With PBEsol, we obtain for rhombohedral NbVB2C [R3m] a density of 6.55 g/cm³, an energy above competing phases of 84 meV/atom and a states at Fermi level of 0.55 per eV per atom.

With HSE06, we obtain for monoclinic ordered Mg0.25Cd0.25Zn0.5Te [Pm] (carriers: both) a least vertical distance from the holes' band to the next, near its edge, in HSE06 of 0.10 eV and a greater of the two carriers' density-of-states masses in HSE06 of 0.48 mₑ.

Calculations on FeSi-type CoGe with r2SCAN yield a net moment of 0.00 μB per atom.

With HSE06, we obtain for CoAuO2 [R-3m] (temperature: 300) a lattice thermal conductivity along c at 300 K by the Boltzmann equation in HSE06 of 48.21 W/(m K).

Measurements on MgTiO3 (R-3) find a bulk modulus of 161 GPa (single crystal, high-pressure single-crystal X-ray diffraction). With r²SCAN+U, we obtain for lithium niobate-type MgTiO3 a bulk modulus of 178 GPa.

Calculations on TlPb6BiNiSi6O21 [R32] with r2SCAN yield a density of 6.97 g/cm³, an energy above competing phases of 30 meV/atom and a cohesive energy of 5.29 eV/atom.

With r²SCAN+U, we obtain for cubic Cu3Ti2Nb2O12 [Pn-3] a density of 5.35 g/cm³ and an energy above competing phases of 16 meV/atom.

With G₀W₀@r²SCAN (with r²SCAN's spin-orbit coupling added), we obtain for hexagonal BeTe [P6_3mc] a calculated least direct gap by G0W0 with spin-orbit coupling of 3.94 eV and a calculated excess of the least direct gap over the band gap by G0W0 with spin-orbit coupling of 0.78 eV.

Calculations on norbergite-type Al3BO6 (temperature: 300) with Boltzmann equation in the hybrid HSE06 yield a mean lattice thermal conductivity in HSE06 at 300 K of 14.7 W/(m K), a lattice thermal conductivity in its worst direction at 300 K by the Boltzmann equation in HSE06 of 12.57 W/(m K), a ratio of the best direction's lattice thermal conductivity to the worst's at 300 K by the Boltzmann equation in HSE06 of 1.39, a mean width of the phonons, as a share of their frequency, at 300 K by the Boltzmann equation in HSE06 of 0.92 % and a share of the lattice thermal conductivity that is tunnelling between modes at 300 K by the Boltzmann equation in HSE06 of 5.88 %.

With r²SCAN+D4, we obtain for tetragonal LaBiTe [P4/nmm] a volume of 32.7 Å³ per atom.

Calculations on Sr7Ru3O13 [P4/mmm] (double counting: following, bands: r2scan, kelvin: 600, wavelength: 633) with r²SCAN+DMFT at 600 K with no U on the anions yield a paramagnet's gap in DMFT's optics of 0.0 eV, a reflectance at 633 nm by DMFT of 12 % and a daylight transmittance of a 10 nm film by DMFT of 82 %.

With r2SCAN, we obtain for trigonal ordered Na0.5Li0.5BC [P-3m1] a calculated least direct gap of 1.65 eV.

Calculations on the (102) surface of orthorhombic Ca2Si [Pnma] with r2SCAN yield a surface energy of 0.84 J/m².

With r²SCAN+U, we obtain for tetragonal Mo(SO4)S [P4/nmm] a volume of 14.5 Å³ per atom.

Calculations on orthorhombic Pt2TiO6 [Pnnm] with r²SCAN+U yield a share of the heat-carrying phonons' scattering that is by four-phonon collisions at 300 K by the Boltzmann equation in r2SCAN+U of 4.8 % and a ratio of the lattice thermal conductivity to the linear expansion at 300 K in r2SCAN+U of 4.36 MW/m.

With r2SCAN, we obtain for cubic K8Bi3Ta5O24 [Pm-3m] a volume of 13.3 Å³ per atom.